Simulation summary

Pb₂YLi (P4/nmm) / r²SCAN / formation enthalpy: -0.44 eV atom⁻¹
MnKI₃ (Pnma) / r2SCAN+U+rVV10 / average volume per atom: 35.5 Å³ per atom
Bi₃LiO₄Cl₂ (Amm2) / r2SCANh / theoretical band-gap energy: 3.68 eV
OsCrO₄ (P2₁/c) / r2SCAN+U / theoretical band-gap energy: 0.00 eV
TiMg₄Cu₂O₈ (I4/mmm) / r2SCAN+rVV10 / mass per unit volume: 4.51 g cm⁻³ / signed distance to the hull of all other phases (positive above): 81 meV per atom / cohesive energy of the solid: 5.32 eV atom⁻¹ / total DOS at the Fermi energy: 0.22 per eV per atom
TiZn₂GeN₄ (I4̄) / AFQMC on the volume (with the RPA's size correction and r2SCAN's curve) / AFQMC equilibrium volume: 11.82 Å³ per atom / AFQMC bulk modulus: 164 GPa
Li2AgAs (P63/mmc) / r²SCAN / mass per unit volume: 4.79 g cm⁻³ / signed distance to the hull of all other phases (positive above): 4 meV per atom / cohesive energy of the solid: 2.77 eV atom⁻¹ / total DOS at the Fermi energy: 0.04 per eV per atom
Mo₄CP₃ (P6₃/mmc) / r²SCAN / average volume per atom: 13.6 Å³ per atom
MnNa₂Cl₄ (Fd3̄m) / GGA-PBE / average volume per atom: 25.2 Å³ per atom [expt.: MnNa2Cl4 (Pbam): volume = 22.66 Å³/atom (diffraction)]
zinc-blende CoO (F4̄3m), transition: Néel / r2SCAN linear response, mean field / mean-field T_N from linear-response exchange constants: 159 K
cubic CdCsCl₃ / r2SCAN+rVV10 / mass per unit volume: 4.11 g cm⁻³ / signed distance to the hull of all other phases (positive above): -13 meV per atom / cohesive energy of the solid: 3.07 eV atom⁻¹ [expt.: CdCsCl3 (P63/mmc): density = 3.96 g/cm³ (single crystal, measured density)]
WCsSbO₆ (Ima2) / r²SCAN / formation enthalpy: -2.11 eV atom⁻¹